DFT results

orthorhombic SnZnN$_2$ (Pmc2$_1$) by r2SCAN -> average volume per atom 13.4 A^3/atom
tetragonal In$_3$Pd$_4$Ce (P4/mmm) by PBE -> average volume per atom 19.6 A^3/atom
BiSbS2F2 (P21) by r2SCAN+D4 -> average volume per atom 21.0 A^3/atom
CsTl4Cl5 (P4/mmm) by r2SCAN+rVV10 -> average volume per atom 28.6 A^3/atom
tetragonal ordered LiMg$_{0.5}$Zn$_{0.5}$P (I$\bar{4}$2d) by r2SCANh -> average volume per atom 16.7 A^3/atom
rhombohedral MgCm$_2$TiO$_6$ (R$\bar{3}$) by r2SCAN -> average volume per atom 11.7 A^3/atom
tetragonal CuYOS (P4/nmm) by r2SCAN -> average volume per atom 15.1 A^3/atom
orthorhombic CaSiN$_2$ by r2SCAN -> average volume per atom 12.0 A^3/atom [experiment: volume 12.11 Å³/atom (150 K, diffraction)]
orthorhombic NiYLaO$_4$ (Cmc2$_1$) by r2SCAN+U -> average volume per atom 13.0 A^3/atom
NaCo2O4H (No. 11) by r2SCAN -> average volume per atom 8.5 A^3/atom
NaSrAlF6 (F-43m) by PBE -> average volume per atom 14.3 A^3/atom [experiment: NaSrAlF6 (Pna21): volume 12.72 Å³/atom (diffraction)]
rhombohedral AlLaF$_6$ (R$\bar{3}$m) by PBEsol -> average volume per atom 11.4 A^3/atom